| crystal | symmetry | system | functional | remark | maximum zone-center phonon frequency (no LO-TO splitting) [cm⁻¹] | lab value |
|---|---|---|---|---|---|---|
| tetragonal FeAg | #123 | at the lattice parameters of FePt | EAM (force field) | without LO-TO splitting | 291 | - |
| cubic Ag₃NbS₄ | #215 | - | PBE | without LO-TO splitting | 378 | - |
| rhombohedral thallium bismuth selenide | #166 | +1% (0001) biaxial strain | SevenNet-l3i5 (machine-learned potential) | without LO-TO splitting | 136 | - |
| orthorhombic ordered InTe₀.₅S₀.₅ | #69 | - | PET-MAD-S 1.6 (machine-learned potential) | without LO-TO splitting | 309 | - |
| SnGe4Si | C2 | - | GFN1-xTB (tight binding) | without LO-TO splitting | 366 | - |
| hexagonal ThAu₂ | #191 | - | PBEsol | without LO-TO splitting | 146 | - |
| zinc-blende InP | F-43m | -1% biaxial strain in the (001) plane | rev-vdW-DF2 | without LO-TO splitting | 294 | InP (F-43m): highest zone-centre phonon 304 cm⁻¹ (at room temperature, by Raman scattering, on a single crystal) |
| corundum-type In2O3 | R-3c | +2% biaxial strain in the (0001) plane | PET-OMAD-S (machine-learned potential) | without LO-TO splitting | 561 | unstrained In2O3 (R-3c): highest zone-centre phonon 590.3 cm⁻¹ (powder, room-temperature Raman scattering) |
| monoclinic HgZn₅S₆ | #6 | - | Stillinger-Weber (force field) | without LO-TO splitting | 466 | - |
| cadmium iodide | - | two-dimensional structure | PET-MAD-S 1.6 (machine-learned potential) | without LO-TO splitting | 144 | - |
| orthorhombic Tl₂Au₂SnS₄ | #72 | - | MACE-MPA-0 (machine-learned potential) | without LO-TO splitting | 320 | - |
| cubic K₂CuBiBr₆ | #225 | at 4 GPa | RPBE | without LO-TO splitting | 209 | - |
| tetragonal ordered Hf₀.₅Ti₀.₅Se₂ | #115 | - | MACE-MPA-0 (machine-learned potential) | without LO-TO splitting | 217 | - |
| monoclinic Hf₂ZrTiS₈ | #10 | - | PET-OMat-S+D3(BJ) (machine-learned potential) | without LO-TO splitting | 344 | - |
| Sr2ScTaO6 | R-3 | - | PBEsol | without LO-TO splitting | 828 | - |
| cubic MgLi₂ | #227 | +2% (001) biaxial strain | PBE | without LO-TO splitting | 477 | - |
| InGa2N3 | I-4m2 | -2% biaxial strain in the (001) plane | GFN1-xTB (tight binding) | without LO-TO splitting | 484 | - |
| beta-MoSi2 | P6222 | - | PET-MAD-S 1.6 (machine-learned potential) | without LO-TO splitting | 402 | MoSi2 (I4/mmm): highest zone-centre phonon 440 cm⁻¹ (Raman scattering) |
| CsCl-type rubidium bromide | - | under uniaxial strain of +0.75% in the [110] direction | PBE | without LO-TO splitting | 64 | RbBr (Fm-3m): highest zone-centre phonon 88 cm⁻¹ (film, far-infrared transmission) |
| trigonal In₂BPSb₂ | #156 | - | PET-OMAD-S (machine-learned potential) | without LO-TO splitting | 531 | - |
| ZnH₂O₂ | - | two-dimensional structure | PET-OMat-S (machine-learned potential) | without LO-TO splitting | 3787 | - |
| MgCdZn2S4 | Cm | - | PBEsol | without LO-TO splitting | 361 | - |
| Sn2PbSiO8 | C2 | - | MACE-MPA-0+D3(BJ) (machine-learned potential) | without LO-TO splitting | 858 | - |
| breithauptite (nickel antimonide) | #194 | under uniaxial strain of -2% in the [0001] direction | r2SCAN | without LO-TO splitting | 279 | - |